DFT results

NaLi$_2$SF [I4/mcm]
functional: r2SCAN+rVV10
mean atomic volume: 13 Å^3/atom

BaSrC$_3$ [C2/m]
functional: r²SCAN
mean atomic volume: 19 Å^3/atom

cubic boron nitride
functional: r2SCAN+rVV10
mean atomic volume: 6 Å^3/atom
measured: volume = 5.91 Å³/atom (diffraction)

3R-moly disulfide
functional: r2SCAN+rVV10
mean atomic volume: 18 Å^3/atom
measured: volume = 17.61 Å³/atom (diffraction)